First-principles data

Compound & Space group & System & Theory & Calculated band gap E$_g$ [eV] & expt. \\
\hline
rhombohedral AlGaIn2O6 & R3, No. 146 & -3% biaxial strain in the (0001) plane & HSE06@PBE & 3.76 & - \\
rhombohedral ordered Mg$_{0.5}$Zn$_{0.5}$Se & No. 160 & - & PBEsol & 1.56 & - \\
tetragonal PbSnO$_2$ & No. 99 & -4.5% (001) biaxial strain & r2SCAN+rVV10 & 0.31 & - \\
tetragonal Li$_4$OI$_2$ & No. 139 & - & HSE06@PBE & 5.38 & - \\
VS2 & P-3m1 & +3.6% biaxial strain in the (0001) plane, other dimensions held & r2SCAN+rVV10 & 0.00 & - \\
tetragonal MgK$_2$H$_4$ & No. 139 & +3.6% (001) biaxial strain & GW (G₀W₀@PBE) & 5.65 & - \\
ilmenite-type ZnSiO$_3$ & - & - & HSE06@PBE & 5.50 & - \\
orthorhombic ordered PbS$_{0.25}$Se$_{0.75}$ & No. 25 & - & HSE06@PBE & 0.62 & - \\
tetragonal SnZnO$_2$ & No. 129 & under 4 GPa pressure & LDA & 0.00 & - \\
rock-salt AgBr & - & - & PBE+D3(BJ) & 0.66 & band gap 2.5 eV (powder, UV-vis diffuse reflectance) \\
orthorhombic AlScYN$_3$ & No. 44 & (010) plane strained biaxially by -3%, remaining dimensions unchanged & WC & 0.33 & - \\
SrPbTi2O6 & P4mm & at 5 GPa & optB88-vdW & 1.68 & Pb0.5Sr0.5TiO3 (alloy): optical gap 3.55 eV (film) \\
MgGeNP & P3m1 & -1% uniaxial strain along [11-20] & HSE06@PBE & 2.04 & - \\
trigonal ordered WS$_{0.75}$Te$_{1.25}$ & No. 156 & - & HSE06 & 0.42 & - \\
orthorhombic HfSiO$_4$ & No. 65 & -1.2% (001) biaxial strain & GW (G₀W₀@PBE) & 3.80 & unstrained HfSiO4 (amorphous): band gap 6.0 eV \\
rhombohedral ordered Mg$_{0.2}$Zn$_{0.8}$S & No. 160 & -3.6% strain applied along the [11$\bar{2}$0] axis & r2SCAN & 2.71 & - \\